With DFT (r2SCAN), we obtain for CoRu (space group Pmma) a largest local moment of 1.68 μ_B, a net magnetization of 0.00 T, a modulus of the electron spin polarization P(EF) of 0.00 % and a magnetic energy difference ΔE = E_other − EFM (lowest-energy other order) of -28 meV per magnetic atom.
Calculations on Ag2Sn2Te3 (space group R-3m) with derived from perturbation theory for the dielectric response (r2SCAN) yield a refractive index for light polarised along the slowest principal axis of 5.49 and an average Sn BEC of 5.82 e.
With r2SCAN+U, we obtain for CuCrO4 (space group Cmcm) a frequency of the lowest Γ-point optical mode of 103 cm-1.
With r2SCAN+U, we obtain for perovskite-type CuTa2O6 (space group Pmmm) a magnetic moment per atom of 0.06 Bohr magnetons per atom.
With Boltzmann equation in the hybrid HSE06, we obtain for Mo2O3 (space group P-31c) (temperature: 300) (remark: relaxed again to an a axis 8% shorter than its try's) a HSE06 average phonon linewidth-to-frequency ratio at 300 K of 1.6 % and a coherence fraction κC/κL at 300 K (HSE06, BTE) of 7.44 %.
With G0W0@r2SCAN, we obtain for TaBeB (space group I41md) a G0W0 electron lifetime at 2 eV of 25.8 fs, a G0W0 electron inelastic mean free path at 2 eV of 18.5 nm and a G0W0 electron inelastic mean free path at 5 eV of 2.0 nm.
With DFT (r2SCAN), we obtain for NaIO3 (space group R3c) a formation energy of -0.92 eV per atom. In experiments on NaIO3 (Pnma), the formation enthalpy is -481.8 kJ/mol (298.15 K, National Bureau of Standards evaluation of thermochemical measurements).
With hybrid DFT (HSE06), we obtain for TlSbSeS (space group P-1) a calculated VBM–CBM gap of 1.23 eV.